DFT results

Calculations on monoclinic Sc2AlNbO7 (C2/m) (ordering with C2/m symmetry, 0% of pairs unlike) with SCAN (remark: doubtful: it includes the strain energy of another functional's geometry) yield a relative energy E_rel (reference: Cm ordering) of 86.61 meV per atom.
With HSE06 hybrid DFT, we obtain for Pb3Sn3S4Se2 (P3m1) (-3% uniaxial strain along [11-20]) (remark: doubtful: the cells may differ in a second way, such as a distortion that only some of them made, so their differences needn't come from the stated change) a volume per atom of 27 Å3/atom.
Calculations on rhombohedral HfSc3Ru6Ni2 (R3m) with SOGGA11 yield a calculated E_g of 0.0 eV.
With GGA-PBEsol, we obtain for hexagonal Ta2Cr2AlC3 (P63/mmc) (biaxially strained by +0.5% in the (0001) plane) a volume per atom of 11 Å3/atom.
With LDA (VWN), we obtain for cubic MnIrCoGe (F-43m) an electronic density of states near the Fermi level (within about 0.2 eV) of 0.308 states/eV per atom, a mean magnitude of the group velocity on the Fermi surface of 5.044 10⁵ m/s, a spin polarisation near the Fermi level of 78.28 % and a maximum atom-resolved spin moment of 3.238 μB.
With GGA-PBEsol, we obtain for rhombohedral Co2Cu5Al (R-3m) (+0.75% uniaxial strain parallel to [0001]) an electronic density of states near the Fermi level (within about 0.2 eV) of 0.628 states/eV per atom, a spin polarisation near the Fermi level of -44.59 %, a maximum atom-resolved spin moment of 1.582 μB, an energy relative to the unstrained structure of 0.499 meV per atom and a longitudinal stress in uniaxial tension (+) or compression (−) of 1.914 GPa.
In the lab, unstrained UIr (P21) shows a volume of 20.57 Å³/atom (diffraction). With GGA-PBEsol, we obtain for monoclinic UIr (P21/c) (+4.5% uniaxial strain parallel to [010]) a volume per atom of 20 Å3/atom.
In the lab, InAs (zincblende, F-43m) shows a highest zone-centre phonon of 217.4 cm⁻¹ (300 K, polarized micro-Raman). With PET-OMAD-S (machine-learned potential), we obtain for rock-salt InAs (Fm-3m) (remark: without LO-TO splitting) a maximum zone-center phonon frequency (no LO-TO splitting) of 125 cm^-1.
Calculations on AuSbTe2 (Cmmm) with r2SCAN meta-GGA yield an electronic density of states near the Fermi level (within about 0.2 eV) of 0.462 states/eV per atom.
As measured, unstrained CaSi2 (Cc type, tetragonal) has a band gap of 0 eV (a metal, no gap). Calculations on cubic CaSi2 (P4332) (with the lattice vectors of SrSi2) with r2SCAN meta-GGA yield a calculated E_g of 0.0 eV.
With MS-PBEl, we obtain for rhombohedral Ta2WB6 (R-3m) (-1% uniaxial strain parallel to [11-20]) a volume per atom of 9 Å3/atom.
Calculations on tetragonal Ti2Rh2Co2ZnAl (P-4m2) with MVS yield an electronic density of states near the Fermi level (within about 0.4 eV) of 0.572 states/eV per atom.
With DFT-LDA, we obtain for Mo5Ag3 (C2/m) (remark: doubtful: it includes the strain energy of another functional's geometry) a ΔH_f of 0.5 eV/atom.
Calculations on LiSr2AgO4 (P4/mmm) with HSE06 hybrid DFT yield an electron effective mass m* of 0.95 mₑ.
With HSE06+D3(BJ), we obtain for monoclinic ClF (P21/c) a calculated smallest valence-to-conduction band gap at the same k-point of 3.853 eV.
With WC, we obtain for Zn2Si2P3Sb (C2) a calculated smallest valence-to-conduction band gap at the same k-point of 0.789 eV.
With PBEsol+D3(BJ), we obtain for trigonal In3NP2 (P3m1) a calculated E_g of 0.0 eV.
With GGA-PBEsol, we obtain for LaRuMnSi2 (C2) a ΔH_f of -0.7 eV/atom.
Calculations on monoclinic ZrPtS4 (P2/m) (biaxially strained by +2% in the (100) plane) with r²SCAN+D3(BJ) yield a harmonic mean of the directional hole effective masses of 0.716 mₑ, an energy relative to the unstrained structure of 7.268 meV per atom and a mean in-plane normal stress in the tension-positive convention of 2.836 GPa.
Calculations on rhombohedral SrVSb2 (R-3m) (with the lattice vectors of SrZrSb2) with rVV10 yield a magnetization M of 0.4 μB/atom.
Calculations on SrSnSe2 (Cm) with MACE-MPA-0 (machine-learned potential) yield a volume per atom of 30 Å3/atom.
Calculations on trigonal LaScO3 (P3m1) with MACE-MPA-0 (machine-learned potential) yield a lowest q = 0 optical phonon frequency ν_opt (minus sign if imaginary) of 116.4 cm^-1.
With PBEsol+SOC, we obtain for tetragonal Nb3Fe2Cu (P4/mmm) a magnetization M of 0.3 μB/atom.
Calculations on orthorhombic CaIrGaSn (Cmc21) with GGA-PBEsol (remark: without LO-TO splitting) yield a maximum zone-center phonon frequency (no LO-TO splitting) of 218 cm^-1.